According to r2SCAN+SOC, V₄ZnC₂Sb (P6̄m2) has a volume per atom of 12.7 Å3/atom.
According to DFT-PBEsol, TaRe2MoP4 (P3m1) (remark: without LO-TO splitting) has a highest-frequency Γ mode without LO–TO splitting of 423 cm-1.
At the DFT-PBEsol level, intermetallic V₄Au (I4/m) (remark: without LO-TO splitting) shows a highest-frequency Γ mode without LO–TO splitting of 276 cm-1.
At the SevenNet-0 (machine-learned potential) level, intermetallic PtPd₂ (P3̄m1) (biaxially strained by +3% in the (0001) plane) (remark: without LO-TO splitting) shows a highest-frequency Γ mode without LO–TO splitting of 158 cm-1.
At the r2SCAN+D3(BJ) level, Zr₃S₅Te (P3m1) (3 GPa) shows a lowest ω_opt(Γ) (< 0 if imaginary) of 31.83 cm-1.
According to HSE06+BSE, potassium aluminate (P4₁2₁2) has a 589 nm refractive index with excitonic contributions included of 1.709. Measurements on KAlO2 (cubic, Fd-3m) find a refractive index of 1.603 (single crystal, at 589 nm).
According to DFT-r2SCAN, hcp rhodium metal has a density of states within about 0.2 eV of the Fermi energy of 1.641 states/eV per atom, a Drude plasma energy ħω_p averaged over directions of 8.451 eV, an intraband plasma frequency ω_p (E ∥ ab) of 7.926 eV, a free-carrier plasma energy in the c direction of 9.415 eV, a direction-averaged ρλ of 3.692 10⁻¹⁶ Ω m² and a resistivity–mean free path product in the basal plane of 4.529 10⁻¹⁶ Ω m². In experiments on Rh (Fm-3m), the plasma energy is 4.16 eV (from infrared Drude fit, optical), the plasma energy is 5.19 eV (from infrared Drude fit, optical) and the product of resistivity and mean free path is 4.5 10⁻¹⁶ Ω m² (film, by Fuchs' model, Fuchs-Sondheimer fit of resistivity against thickness).
According to revTPSS, Pd8SnGe (C2/m) has a calculated energy gap of 0.00 eV.
According to r2SCAN+D3(BJ), ordered Ga₀.₅Al₀.₅P₀.₂₅As₀.₇₅ (Cm) has a lowest ω_opt(Γ) (< 0 if imaginary) of 72.08 cm-1, a mean clamped-ion dielectric constant of 9.206 and an orientationally averaged refractive index in the long-wavelength limit of 3.034.
According to optB88-vdW, Cs₃Ag₂Cl₂Br₃ (I4/mmm) has a calculated energy gap of 2.17 eV.
According to DFT-r2SCAN, K2Ba2GaBO6 (Cm) has an electron effective mass m* of 0.62 m₀.
At the PET-MAD-S 1.6 (machine-learned potential) level, ordered ZnSn₀.₅Si₀.₅Sb₀.₅P₁.₅ (P1) shows a volume per atom of 22.6 Å3/atom.
According to DFT-r2SCAN, intermetallic Li₅Cd₄ (P3̄m1) (constrained to the Li₅In₄ lattice) has an avg. NN distance r_NN of 2.891 Å and a ⟨d_NN⟩ (Cd site, 14-fold coordination) of 3.116 Å.
At the r2SCAN+D3(BJ) level, Li₂HgTe₂ (lithium mercury telluride) (I4/mmm) shows a formation energy per atom of -0.62 eV per atom.
At the AM05 level, ScGa2AlN4 (P2/m) (remark: doubtful) shows a harmonic mean of the directional hole effective masses of 0.581 m₀.
According to DFT-r2SCAN, Sn₃Pb₅O₁₂ (tin lead oxide) (P1) has a volume per atom of 14.9 Å3/atom.
At the PET-OMat-S (machine-learned potential) level, Ga₂Al₂N₃P (Cmm2) shows a lowest ω_opt(Γ) (< 0 if imaginary) of 140.5 cm-1.
At the DFT-r2SCAN level, intermetallic Ti₂NbV₂Fe (C2/m) (biaxially strained by -3% in the (100) plane) shows a volume per atom of 14.6 Å3/atom.
At the DFT-r2SCAN level, MgScNO (P4/mmm) (at 3 GPa) shows a relative change in volume ΔV/V_0 of -1.525 %.
According to AM05, Ti₃Mo₃Ge₂Si (P6̄2m) has a density of states within about 0.2 eV of the Fermi energy of 0.817 states/eV per atom.
According to DFT-HSE06, intermetallic Co₄FeNi₃ (Im3̄m) (remark: doubtful: the cell is unstable against strain in DFT) has a compression modulus of 154 GPa.
According to MACE-MPA-0 (machine-learned potential), Na₂YAgIBr₅ (P1) (remark: doubtful: the cell and its end members may not have kept one structure) has a mixing enthalpy with respect to R3 Na₂YAgI₆ and R3 Na₂YAgBr₆ of -6.402 meV/atom.
At the DFT-PBEsol level, intermetallic Au₃In (Pm3̄m) shows a formation energy per atom of -0.11 eV per atom.
According to HSEsol, intermetallic CaCuNiGa₂ (I4̄m2) (remark: without LO-TO splitting) has a highest-frequency Γ mode without LO–TO splitting of 246 cm-1.
According to SevenNet-0 (machine-learned potential), BaCdB2O5 (C2) has a Voigt–Reuss–Hill shear modulus of 18.04 GPa, a Young's modulus E in the Hill approximation of 47.64 GPa, a VRH Poisson's ratio of 0.320, a longitudinal wave velocity of the polycrystalline aggregate of 3.926 km/s, a polycrystalline shear wave velocity of 2.020 km/s and a Debye temperature from elastic constants of 275.2 K.
According to WC, tetranickel nitride (Pm3̄m) (biaxially strained by -1.2% in the (001) plane) has a volume per atom of 9.9 Å3/atom.
At the PET-OMat-S (machine-learned potential) level, intermetallic HfAu₂Al (P6₃/mmc) shows a C44 of 51.14 GPa, a VRH Poisson's ratio of 0.341, a longitudinal wave velocity of the polycrystalline aggregate of 3.885 km/s, a polycrystalline shear wave velocity of 1.907 km/s and a Debye temperature from elastic constants of 241.0 K.
According to DFT-HSE06, RbTlIn₂Cl₄ (rubidium thallium indium chloride) (P2/m) (biaxially strained by +2.4% in the (010) plane) has a calculated energy gap of 2.88 eV.
According to DFT-r2SCAN, intermetallic ZnPd₂Al₄ (Cmmm) has an electron-phonon coupling constant λ of 0.357 and a mean free path of electrons at room temperature of 14.83 nm.
According to r2SCAN+SOC, intermetallic Ag₁₀InSn (C2/m) (biaxially strained by +1.5% in the (001) plane) (remark: doubtful) has a density of states within about 0.4 eV of the Fermi energy of 0.256 states/eV per atom.
At the DFT (LDA) level, face-centered cubic iridium shows a volume per atom of 13.8 Å3/atom. In the lab, it shows a volume of 14.15 Å³/atom (diffraction).
According to DFT-r2SCAN, ordered Cs₀.₅Rb₀.₅CdP (P4mm) has a calculated energy gap of 0.82 eV.